| Formula | Symmetry | Method | Result | lab value |
|---|---|---|---|---|
| Ba2GaGeP | P21/m | perturbation theory (r2SCAN) | electronic permittivity, as AMSET was given it 15.7 | - |
| magnesia (MgO) | Fm-3m | r2SCAN+rVV10 | volume 9.2 Å³/atom | volume = 9.34 Å³/atom (300 K, diffraction) |